First-principles data

hybrid DFT (HSE06) predicts that Fe4GeO8 (C2/m) has a computed E_g of 3.55 eV.

GW (G0W0 from r²SCAN) predicts that CaTaO2N (Pmc21) has a computed E_g^dir of 2.98 eV, a Z_VBM of 0.76, a renormalisation factor Z at the conduction-band minimum of 0.80, a computed SOC-corrected band gap of 2.87 eV and a computed direct band gap with SOC of 2.93 eV. Experiment gives CaTaO2N (alloy, Pnma) a band gap of 2.6 eV. Experiment gives CaTaO2N (perovskite, Pnma) a band gap of 2.4 eV.

DFT (r2SCAN) gives CoIrPt6 (I4/mmm) a principal EFG component V_zz at the Co site of -3.63 ×10²¹ V/m², an EFG asymmetry parameter η at the Co site of 0.00, a magnitude of the Co quadrupole coupling constant of 36.9 MHz and a highest pure quadrupole resonance frequency of cobalt of 7.90 MHz.

r²SCAN+U gives Ca2TaVO6 (P-1) a size of the spin moment per vanadium atom with spin-orbit interaction included of 1.48 μ_B.

DFT (r2SCAN) predicts that Au5Ga4 (I4/m) has an imaginary part of the dielectric constant due to interband transitions at 3 eV of 10 and an imaginary part of the dielectric constant due to interband transitions at 5 eV of 4.6.

DFT (r2SCAN) gives LuPt2Si (Pnma) a worst-axis resistivity scaling figure of merit ρ_0 × λ of 35.9 ×10⁻¹⁶ Ω m².

DFT (r2SCAN) predicts that Y2ZnIn3 (Fmmm) has a real part of the dielectric constant at a wavelength of 633 nm of 4.7 and a dielectric loss factor ε″ at 633 nm wavelength of 23.

DFT (r2SCAN) predicts that AgPtF5 (C2/c) has a principal EFG component V_zz at the Ag site of -2.10 ×10²¹ V/m² and an EFG asymmetry parameter η at the Ag site of 0.20.